DFT results

When 2H ε-GaSe is calculated with G0W0 with spin-orbit coupling, the computed band gap is 2.15 eV. Experimentally, GaSe (P-6m2) has a band gap of 2.0 eV (300 K).
When stannite-type CuZn₂GaS₄ is calculated with HSE06, the computed band gap is 2.63 eV.
We ran r2SCAN on MgVO₃ (space group Cmcm, #63) and found that its computed band gap is 1.91 eV.
We ran HSE06 on KCeAuS3 (space group Cmcm) and found that its computed band gap is 1.80 eV.
When Cu₂CdSn₃S₈ (space group R3̄m, #166) is calculated with HSE06, the computed band gap is 1.52 eV.
When Ca₅ZnO₆ (space group C2/m, #12) is calculated with r2SCANh, the computed band gap is 5.08 eV.
We ran G0W0 with spin-orbit coupling on SrCa₂(PO₄)₂ (space group R3̄m, #166) and found that its computed band gap is 8.74 eV.
We ran HSE06 on PbHo2O2 (space group I4/mmm) (remark: 4f levels left out) and found that its computed band gap is 0.00 eV.